Calculated properties

Q: What does MACE-MPA-0+D3(BJ) (machine-learned potential) give for tetragonal Pb3SnNa4Br12 in I4/m, no. 87?
A: The cell volume per atom is 36 Å3/atom.

Q: What does HSE06 give for cubic TiBaO3?
A: The cell volume per atom is 13 Å3/atom.
Experimentally, it has a volume of 12.87 Å³/atom (diffraction).

Task: estimate the PBEsol result for In3Ga2AsSb4 in R3m (+1% biaxial strain in the (0001) plane).
Answer: cell volume per atom 31 Å3/atom

Q: What does r2SCAN give for PdCuAuIn in Pmmm?
A: The cell volume per atom is 16 Å3/atom.

Q: What does vdW-DF2 give for tetragonal Ga5N4P in I-4m2, no. 119?
A: The cell volume per atom is 14 Å3/atom.

Task: estimate the PET-OMat-S (machine-learned potential) result for tetragonal NiUP2 in P4/nmm, no. 129 (+0.5% biaxial strain in the (001) plane).
Answer: cell volume per atom 16 Å3/atom

Task: estimate the HSE06+D3 result for β-PbO in Pbcm, no. 57 (+1.6% uniaxial strain along [001]).
Answer: cell volume per atom 20 Å3/atom
Experiment gives unstrained PbO (Pbcm) a volume of 19.22 Å³/atom (diffraction).

Task: estimate the LDA result for rhombohedral IrMgF6 in R-3, no. 148.
Answer: cell volume per atom 11 Å3/atom

Q: What does PBEsol give for Fr3RbAg4 in Pmmm?
A: The cell volume per atom is 40 Å3/atom.

Task: estimate the PBEsol result for Na2Zn7Al in P-4m2.
Answer: cell volume per atom 18 Å3/atom

Task: estimate the HSE06 result for Ba2TiO3H in Immm.
Answer: cell volume per atom 15 Å3/atom

Task: estimate the r2SCAN result for trigonal ordered SnMgS0.5Se1.5 in P3m1, no. 156.
Answer: cell volume per atom 30 Å3/atom

Q: What does r2SCAN give for Rb3CoH6 in Fm-3m (-1.2% biaxial strain in the (111) plane)?
A: The cell volume per atom is 15 Å3/atom.

Q: What does PBEsol give for hexagonal PbCuY in P63/mmc, no. 194?
A: The cell volume per atom is 22 Å3/atom.

Task: estimate the r2SCAN result for orthorhombic ordered Sr0.5Ca0.5F2 in Cmcm, no. 63.
Answer: cell volume per atom 18 Å3/atom

Q: What does r2SCAN+D3(BJ)-ATM give for RbNaAg2Se2 in C2/m?
A: The cell volume per atom is 32 Å3/atom.